First-principles data

SbOCl3 in C2/m by r2SCAN+D3(BJ) -> computed E_g 1.9 eV
Hg₂SeTe in P4̄m2, tetragonal, P-4m2 order with 67% unlike pairs by r²SCAN -> computed E_g 0.0 eV
stibnite S₃Sb₂ in Pnma, orthorhombic, -1.5% biaxial strain in the (100) plane by r2SCAN+D3(BJ) -> computed E_g 1.5 eV [measured: unstrained S3Sb2 (antimonite, Pnma): band gap 1.7 eV]
AsSeF in P21 by HISS -> computed E_g 2.5 eV
AlGa₂LuNi₄ in R3̄m, rhombohedral, -0.5% biaxial strain in the (10-10) plane by HISS+SOC -> computed E_g 0.0 eV
BiScTe3 in R3m by r²SCAN -> computed E_g 0.6 eV
AlGaIn₂Zr₄ in Cmmm, orthorhombic, -1% biaxial strain in the (001) plane by r2SCAN-L -> computed E_g 0.0 eV
AlB2-type CrB2 in P6/mmm, -1% biaxial strain in the (0001) plane by GGA-PBEsol -> computed E_g 0.0 eV [measured: unstrained CrB2 (P6/mmm): band gap 0 eV (a metal, no gap)]